Experimentally, unstrained SnO (P4/nmm) has a volume of 17.48 Å³/atom (diffraction). Calculations on tetragonal SnO (-0.75% (001) biaxial strain) with r²SCAN+rVV10 yield a volume of 16.8 Å³ per atom.
Calculations on IrPtSi2 in P21/m with PET-OMat-S (machine-learned potential) yield a volume of 14.9 Å³ per atom.
Experimentally, FeTe (P63/mmc) has a volume of 17.67 Å³/atom (diffraction). With PBEsol, we obtain for hexagonal FeTe a volume of 17.3 Å³ per atom.
When unstrained Bi2MnTe4 (R-3m) is measured, the volume is 31.69 Å³/atom (diffraction). Calculations on Bi2MnTe4 in R-3m, No. 166 (-3% uniaxial deformation along [11-20]) with LDA yield a volume of 29.8 Å³ per atom.
Calculations on Ge6SeTe5 in Cm, No. 8 (-2% (001) biaxial strain) with PET-OMat-S (machine-learned potential) yield a volume of 27.0 Å³ per atom.
In experiments on Al2PbO4 (Ama2), the volume is 14.14 Å³/atom (diffraction). Calculations on Al2PbO4 in Ama2, No. 40 with MACE-MPA-0 (machine-learned potential) yield a volume of 14.8 Å³ per atom.
With PET-OMAD-S+D3(BJ) (machine-learned potential), we obtain for ZnHgCd2S4 in P3m1, No. 156 (P3m1 atomic arrangement with 30% mixed pairs) a volume of 22.8 Å³ per atom.
With PBE, we obtain for CrHfC in Pnma, No. 62 a volume of 13.4 Å³ per atom.
Calculations on In6As3SbP2 in P31m, No. 157 (-3% uniaxial deformation along [0001]) with r2SCAN yield a volume of 28.0 Å³ per atom.
Calculations on Zn2CaO3 in P3m1, No. 156 with PBEsol yield a volume of 13.5 Å³ per atom.
With PBE, we obtain for Sr2HfPbO6 in Fm-3m a volume of 14.9 Å³ per atom.
Calculations on FeMn2CSn in P4/mmm with r2SCAN (remark: doubtful) yield a volume of 13.4 Å³ per atom.
With EAM (force field), we obtain for NiCo3 in P63/mmc, No. 194 a volume of 11.4 Å³ per atom.
With PET-MAD-S 1.6+D3(BJ) (machine-learned potential), we obtain for monoclinic InSe in C2/m a volume of 26.9 Å³ per atom.
With LDA, we obtain for ScLiCu2F6 in Fm-3m, No. 225 (external pressure of 6 GPa) a volume of 10.4 Å³ per atom.
Calculations on InCdScO4 in R3m, No. 160 (external pressure of 5 GPa) with r2SCAN yield a volume of 13.3 Å³ per atom.
With MACE-MPA-0 (machine-learned potential), we obtain for ZnMg4O5 in I4/m, No. 87 a volume of 9.7 Å³ per atom.
Calculations on NiZnPCl in I-4m2, No. 119 (external pressure of 1.5 GPa) with PET-OMAD-S (machine-learned potential) yield a volume of 15.9 Å³ per atom.
Calculations on Mn3Ag2Zn5 in P4/mmm with PBEsol yield a volume of 13.7 Å³ per atom.
Calculations on AlGa3As3Sb in Pmm2, No. 25 with GFN1-xTB (tight binding) yield a volume of 24.6 Å³ per atom.
With SevenNet-l3i5 (machine-learned potential), we obtain for SrBaAs in I4/mmm, No. 139 a volume of 35.8 Å³ per atom.
Experimentally, unstrained In9Co2K (P6/mmm) has a volume of 23.63 Å³/atom (293 K, diffraction). Calculations on In9Co2K in P6/mmm, No. 191 (-3% (10-10) biaxial strain) with r2SCAN yield a volume of 22.5 Å³ per atom.
Calculations on KRbBrI in P4/mmm, No. 123 (+1.2% (001) biaxial strain) with revPBE+D3 yield a volume of 48.7 Å³ per atom.
When Sc2O3 (Ia-3) is measured, the volume is 11.80 Å³/atom (diffraction). With MACE-MPA-0 (machine-learned potential), we obtain for Sc2O3 in P-421c a volume of 14.7 Å³ per atom.